- Ti<sub>2</sub>WIn [P4/mmm, tetragonal]: HISS atomic volume 17.1 Å^3/atom
- RbScSe<sub>2</sub> [R-3m, rhombohedral]: PET-OMAD-S (machine-learned potential) atomic volume 26.6 Å^3/atom
- CaTaIr [P4/nmm, tetragonal]: r²SCAN atomic volume 23.4 Å^3/atom
- Fe2SiGe [P4/mmm]: GGA-PBEsol atomic volume 10.9 Å^3/atom
- RuSn [Pm-3m]: rSCAN atomic volume 16.5 Å^3/atom
- Mg<sub>6</sub>ZnAl [Pm-3, cubic]: N12-SX atomic volume 20.4 Å^3/atom
- GeSi<sub>3</sub> [Cmcm, orthorhombic], under biaxial strain of -1.5% in the (001) plane: Tersoff (force field) atomic volume 20.2 Å^3/atom
- zinc-blende GaN [F-43m, cubic], under biaxial strain of -2% in the (110) plane: r²SCAN atomic volume 11.1 Å^3/atom [lab value: unstrained GaN (P63mc): volume 11.52 Å³/atom (diffraction)]